Calculated properties

| compound | method | volume [Å³ per atom] | experiment |
|---|---|---|---|
| face-centered cubic Pd | DFT (PBE) | 15.3 | volume 14.75 Å³/atom (diffraction) |